Sc₂As [P4/nmm]; r2SCAN meta-GGA (remark: without LO-TO splitting); top optical phonon 303 cm-1
CsNa2Au3Bi2 [R-3m]; optPBE-vdW (remark: doubtful: it relaxed to a cell whose proportions differ from the given one's by over 8%; without LO-TO splitting); top optical phonon 154 cm-1
AgLi₂PS₄ [I4̄2m]; PET-OMat-S (machine-learned potential) (remark: without LO-TO splitting); top optical phonon 510 cm-1
SrPdNiZn [R3m]; MACE-MPA-0 (machine-learned potential) (remark: without LO-TO splitting); top optical phonon 186 cm-1
Ca2N2F [C2/c], +2% biaxial strain in the (001) plane, other dimensions held; PET-OMat-S (machine-learned potential) (remark: without LO-TO splitting); top optical phonon 1192 cm-1
TaVIr₂ [I4̄m2]; DFT (PBEsol) (remark: without LO-TO splitting); top optical phonon 272 cm-1
Rb2NaMgF6 [Fm-3m]; HSE06 hybrid DFT (remark: without LO-TO splitting); top optical phonon 422 cm-1
Te [P3₁21]; r2SCAN meta-GGA (remark: without LO-TO splitting); top optical phonon 142 cm-1; vs experimental value: highest zone-centre phonon 142 cm⁻¹ (crystalline tellurium, Raman scattering)
Zn4Sb2IBr [I-4]; PET-OMAD-S (machine-learned potential) (remark: without LO-TO splitting); top optical phonon 243 cm-1
CaTiV₂O₈ [I4̄m2]; r2SCAN meta-GGA (remark: without LO-TO splitting); top optical phonon 938 cm-1
Bi₂O₂S [P3̄m1], +1% equibiaxial strain in (0001); HSE06 hybrid DFT (remark: without LO-TO splitting); top optical phonon 396 cm-1
KSr₂O₆I [R3̄], +1.5% biaxial strain in (112̄0), no Poisson relaxation; r2SCAN meta-GGA (remark: without LO-TO splitting); top optical phonon 701 cm-1
Ca₂TlIO₆ [R3]; LC-ωPBE (remark: without LO-TO splitting); top optical phonon 769 cm-1
CdScSe₂ [R3̄m]; HISS (remark: without LO-TO splitting); top optical phonon 282 cm-1
cubic antiperovskite Li₃OI; PET-MAD-S 1.6 (machine-learned potential) (remark: without LO-TO splitting); top optical phonon 357 cm-1
CdZn4Se4Te [R3m], +1.6% biaxial strain in the (11-20) plane, other dimensions held; SevenNet-l3i5 (machine-learned potential) (remark: without LO-TO splitting); top optical phonon 199 cm-1